Calculated properties

8H-zinc sulfide, +0.8% biaxial strain in the (0001) plane by Stillinger-Weber (force field) → volume per atom 19.9 A^3/atom [lab value: unstrained ZnS (8-layer polytype, P63mc): volume 19.71 Å³/atom (diffraction)]
SrCaTi2O6 (P4/mmm) by PET-OMAD-S (machine-learned potential) → volume per atom 11.5 A^3/atom
vacancy-ordered double perovskite cesium hexabromostannate (Fm-3m) by SevenNet-0 (machine-learned potential) → volume per atom 39.2 A^3/atom
V₅B₂Si (I4/mcm), -1% biaxial strain in the (001) plane by AM05 → volume per atom 10.8 A^3/atom [lab value: unstrained V5B2Si (I4/mcm): volume 11.38 Å³/atom (diffraction)]
Ti₃SnS₈ (P-4) by SevenNet-0 (machine-learned potential) → volume per atom 28.3 A^3/atom
alpha-Al2O3 (R-3c) by DFT-LDA → volume per atom 8.4 A^3/atom [lab value: volume 8.47 Å³/atom (diffraction)]
NaYPd10 (P6/mmm), -0.8% uniaxial strain along [0001] by DFT (PBEsol) → volume per atom 17.2 A^3/atom
PbTi2SnO6 (P4/mmm), at 4.5 GPa by DFT (PBEsol) → volume per atom 11.7 A^3/atom
Sn₂Cu₃Au₃ (Amm2), +4.5% uniaxial strain along [100] by DFT (PBEsol) → volume per atom 16.5 A^3/atom
Hf4SSe7 (P3m1), +1% biaxial strain in the (0001) plane by rev-vdW-DF2 → volume per atom 25.2 A^3/atom
LuYLa₂O₆ (Pm), +1.5% uniaxial strain along [100] by DFT (PBE) → volume per atom 15.0 A^3/atom
Al₆N₅P (Cm) by MACE-MPA-0 (machine-learned potential) → volume per atom 12.1 A^3/atom